Simulation summary

CuAl2Se4 (space group R-3m) / MS1 (remark: doubtful: it includes the strain energy of another functional's geometry) / E_f: -0.62 eV atom⁻¹
GaIn7P5Sb3 (space group R3m, no. 160), (0001) biaxial strain, ε = -0.75% / DFT-PBEsol / strain-induced change in total energy: 1.158 meV atom⁻¹ / mean biaxial stress (tension positive): -0.892 GPa
H4CdO2F2 (space group C2/m, no. 12), using the H4NiO2F2 cell parameters / PBE0-1/3 / theoretical direct band gap: 7.754 eV
NbScCaBaO6 (space group R3, no. 146), using the BaSrScNbO6 cell parameters / hybrid DFT (HSE06) / CBM effective mass: 1.11 m_e
CaSr2NAs (space group P4/mmm, no. 123) / DFT (r2SCAN) / harmonic mean of the directional hole effective masses: 0.245 m_e
Pd7Hf (space group Fm-3m, no. 225), under an applied pressure of 3 GPa / optPBE-vdW / bulk modulus: 183 GPa
osmium diboride (space group Pmmn, no. 59), using the FeB2 cell parameters / PBEsol+SOC / density of states within about 0.2 eV of the Fermi energy: 0.268 states/eV per atom
germanium monoxide, nanosheet / DFT (r2SCAN) / electron affinity: 3.28 eV
AgHf (space group P4/nmm, no. 129) / DFT (LDA) / density of states within about 0.2 eV of the Fermi energy: 0.522 states/eV per atom / average v_F: 5.109 10⁵ m/s
NiHfSi3 (space group P2/m, no. 10), (100) biaxial strain, ε = +0.8% / SevenNet-l3i5 (machine-learned potential) / strain-induced change in total energy: 1.225 meV atom⁻¹ / mean biaxial stress (tension positive): 1.673 GPa
ordered Cd0.8Zn0.2S (space group I-4m2, no. 119), (001) biaxial strain, ε = -2.4% / hybrid DFT (HSE06) (remark: doubtful) / k (589 nm): 0.002
silicon ditelluride (space group Pa-3, no. 205), +1.6% axial strain along [111] at fixed cross-section / HISS / theoretical band gap: 0.00 eV
Nb3W4Mo (space group P4/mmm), -3% uniaxial strain along [110] / SCAN+rVV10 / density of states within about 0.2 eV of the Fermi energy: 0.446 states/eV per atom / strain-induced change in total energy: 13.42 meV atom⁻¹ / σ_uniaxial (tensile > 0): -7.495 GPa
Mn3Se4 (space group Fd-3m) / hybrid DFT (HSE06) (remark: not the ground state) / total magnetic moment per atom: 1.86 μ_B/atom
Cu5Mn (space group Cmmm, no. 65) / MACE-MPA-0 (machine-learned potential) / bulk modulus: 126 GPa
Pt2SrAs (space group I-42d, no. 122) / hybrid DFT (HSE06) / density of states within about 0.2 eV of the Fermi energy: 0.186 states/eV per atom
C4H6Cl10Si4 (space group P-1, no. 2) / r2SCAN+D3(BJ) / average volume per atom: 18.6 Å³ per atom; vs lab value: volume = 18.94 Å³/atom (293 K, diffraction)
CrNb3C2N2 (space group P3m1, no. 156) / DFT (r2SCAN) / density of states within about 0.2 eV of the Fermi energy: 0.420 states/eV per atom / degree of spin polarisation around E_F: 19.34 % / largest single-site spin moment (m_max): 2.559 Bohr magnetons
Au4Pd4Zr (space group I4/mmm, no. 139) / PET-OMat-S (machine-learned potential) / E_f: -0.40 eV atom⁻¹
WIrCoCu (space group F-43m), at 2 GPa / r2SCAN-L / density of states within about 0.2 eV of the Fermi energy: 0.504 states/eV per atom / average v_F: 3.055 10⁵ m/s / degree of spin polarisation around E_F: 75.87 % / largest single-site spin moment (m_max): 1.110 Bohr magnetons
La2FeCoO6 (space group R-3) / HSEsol / largest single-site spin moment (m_max): 4.118 Bohr magnetons / median photon energy of the optical transitions: 8.117 eV
Sn2NiCoCa (space group I-4m2, no. 119) / DFT (LDA) / frequency of the lowest Γ-point optical mode (negative values denote imaginary frequencies): 56.46 cm-1
CoMn2Ge (space group P4/mmm, no. 123), (001) biaxial strain, ε = -1.5% / rVV10 / average volume per atom: 12.0 Å³ per atom
TiZrSi (space group P4/nmm, no. 129) / DFT (LDA) / density of states within about 0.2 eV of the Fermi energy: 0.685 states/eV per atom
Ni2CoSi2 (space group I4/mmm, no. 139) / hybrid DFT (HSE06) / largest single-site spin moment (m_max): 1.882 Bohr magnetons
LiNbO3-type magnesium titanate (space group R3c, no. 161), uniaxial strain ∥ [1-100]: +2.25% / HSE06+BSE / E_b (lowest direct exciton): 0.893 eV / lowest bright exciton energy: 4.476 eV / n(589 nm) with excitonic effects: 2.291; vs lab value: unstrained MgTiO3 (geikielite (hexagonal), R-3): refractive index = 2.19 (mean index)
V5MgO12 (space group C2, no. 5) / DFT (r2SCAN) / average volume per atom: 13.3 Å³ per atom
Sn4ZnSe5 (space group R-3m, no. 166) / PET-OMat-S (machine-learned potential) / frequency of the lowest Γ-point optical mode (negative values denote imaginary frequencies): -50.34 cm-1
AlNdSi2 (space group P-3m1, no. 164), +2.4% biaxial (0001) strain at constant perpendicular cell length / DFT-PBEsol / total magnetic moment per atom: 0.85 μ_B/atom
CuLaSe (space group P4/nmm, no. 129), using the LaAuSe cell parameters / DFT (r2SCAN) / density of states within about 0.2 eV of the Fermi energy: 0.081 states/eV per atom
MgMoN2 (space group P63/mmc), -0.5% uniaxial strain along [11-20] / hybrid DFT (HSE06) / theoretical direct band gap: 2.436 eV / harmonic mean of the directional hole effective masses: 0.414 m_e / strain-induced change in total energy: 0.441 meV atom⁻¹ / σ_uniaxial (tensile > 0): -2.741 GPa
C15 TiCo2 (space group Fd-3m) / DFT (r2SCAN) / E_f: -0.15 eV atom⁻¹